{"formula": "B3 zinc(II) oxide", "case": "(111) in-plane biaxial strain of +1.5%", "xc": "PET-OMAD-S (machine-learned potential)", "strain energy E_s [meV per atom]": 3.902, "⟨σ_∥⟩ (tension positive) [GPa]": 3.474}
{"formula": "Heusler ZrCu2Al", "sg": "Fm-3m", "xc": "r2SCAN meta-GGA", "electronic DOS in a window of about ±0.2 eV centered on the Fermi energy [states/eV per atom]": 0.291, "avg. Fermi velocity v_F [10⁵ m/s]": 7.691}
{"formula": "LaCu2", "sg": "P6/mmm", "case": "under 5 GPa", "xc": "optB88-vdW", "remark": "without LO-TO splitting", "highest Γ-point phonon frequency [1/cm]": 210}
{"formula": "ordered ZnS0.5Se0.5", "sg": "P-4m2", "case": "+4.5% (001) biaxial strain, out-of-plane dimension fixed", "xc": "PBE0@PBE", "calculated E_g [eV]": 3.1}
{"formula": "CsCl-type PdCu", "case": "+2% strain along the [110] axis, no transverse cell relaxation", "xc": "MACE-MPA-0 (machine-learned potential)", "remark": "without LO-TO splitting", "highest Γ-point phonon frequency [1/cm]": 198}
{"formula": "BGaP2", "sg": "P-4m2", "xc": "DFT (PBEsol)", "enthalpy of formation [eV atom⁻¹]": -0.2}
{"formula": "MoAg", "sg": "P4/nmm", "case": "using the ZrAg cell parameters", "xc": "r2SCAN meta-GGA", "electronic DOS in a window of about ±0.2 eV centered on the Fermi energy [states/eV per atom]": 0.877, "avg. Fermi velocity v_F [10⁵ m/s]": 3.898, "direction-averaged Drude plasma frequency [eV]": 4.800, "unscreened plasma energy in the basal plane [eV]": 5.046, "Drude plasma frequency for light polarized along c [eV]": 4.264, "orientationally averaged ρλ figure of merit [10⁻¹⁶ Ω m²]": 10.74}
{"formula": "Hf4C3N", "sg": "Pm-3m", "xc": "DFT (PBEsol)", "atomic volume [A^3/atom]": 12}
{"formula": "ordered Ta0.5Nb0.5W", "sg": "P4/mmm", "xc": "vdW-DF-cx", "enthalpy of formation [eV atom⁻¹]": -0.1}
{"formula": "BaMg2Sb2", "sg": "P-3m1", "case": "(0001) in-plane biaxial strain of +1.6%", "xc": "DFT (PBEsol)", "strain energy E_s [meV per atom]": 3.987, "⟨σ_∥⟩ (tension positive) [GPa]": 1.244}
{"formula": "Ba2CuO2Cl", "sg": "R-3m", "xc": "DFT (PBEsol)", "Hill shear modulus [GPa]": 15.33, "isotropic Young's modulus in the Voigt–Reuss–Hill (VRH) scheme [GPa]": 41.59, "elastic stiffness coefficient c11 [GPa]": 75.53, "elastic stiffness coefficient c12 [GPa]": 41.92, "elastic stiffness coefficient c13 [GPa]": 34.06}
{"formula": "fluorite-type platinum dialuminide", "sg": "Fm-3m", "case": "(110) in-plane biaxial strain of +1.6%", "xc": "DFT (PBE)", "atomic volume [A^3/atom]": 18, "observed": "unstrained PtAl2 (Fm-3m): volume 17.20 Å³/atom (diffraction)"}
{"formula": "CrB-type nickel monoboride", "xc": "DFT (PBE)", "atomic volume [A^3/atom]": 8, "observed": "volume 8.02 Å³/atom (diffraction)"}
{"formula": "hcp elemental silver", "xc": "DFT (PBEsol)", "theoretical density [g/cc]": 10.75, "⟨d_NN⟩ [Å]": 2.853, "a-axis length [Å]": 2.853, "c-axis length [Å]": 4.728, "mean bond length between the Ag site and its 12 nearest neighbours [Å]": 2.867, "observed": "a = 2.93, c = 4.79 Å (diffraction); Ag (Fm-3m): density 10490 kg/m³, or 10.49 g/cm³ (>99% pure)"}
{"formula": "BaGeF6 (barium fluorogermanate)", "sg": "R-3m", "xc": "r2SCAN meta-GGA", "elastic stiffness coefficient c33 [GPa]": 130.8, "elastic stiffness coefficient c44 [GPa]": 19.18, "polycrystalline Poisson's ratio ν (Hill average)": 0.298, "polycrystalline longitudinal elastic wave velocity v_l [km s⁻¹]": 4.510, "transverse sound velocity v_t of the polycrystalline aggregate [km s⁻¹]": 2.418, "elastic Debye temperature θ_D [K]": 335.4}
{"formula": "Ta2Be", "sg": "I4/mcm", "xc": "DFT (PBE)", "remark": "doubtful: it includes the strain energy of another functional's geometry", "enthalpy of formation [eV atom⁻¹]": -0.2}